Bulk modulus, by material and method

### α-MnTe
| source | value | notes |
|---|---|---|
| r²SCAN+U | 54 GPa | calculated |
| r²SCAN+rVV10 | 56 GPa | calculated |
| r2SCAN meta-GGA | 54 GPa | calculated |
| expt. | 54 GPa | - |

### calomel (HgCl)
| source | value | notes |
|---|---|---|
| DFT-LDA | 32.22 GPa | calculated |
| rev-vdW-DF2 | 21.31 GPa | calculated |
| r2SCAN meta-GGA | 20.3 GPa | calculated |
| expt. | 20.94 GPa | tetragonal, single crystal, 298 K, adiabatic, Hill average from single-crystal elastic constants, ultrasonic pulse |
| expt. | 20.08 GPa | tetragonal, 298 K, isothermal, Hill average of single-crystal constants, pulse ultrasonic elastic constants |

### YCrO4 (I41/amd)
| source | value | notes |
|---|---|---|
| PBE0 | 135 GPa | calculated |
| GGA-PBE | 124 GPa | calculated |
| GGA-PBEsol | 137 GPa | calculated |
| DFT-LDA | 150 GPa | calculated |
| HSE06 hybrid DFT | 134 GPa | calculated |
| expt. | 136 GPa | zircon, powder, 300 K, high-pressure XRD |

### Fe2GeO4 (Fd-3m)
| source | value | notes |
|---|---|---|
| r²SCAN+U | 186 GPa | calculated |
| expt. | 196 GPa | - |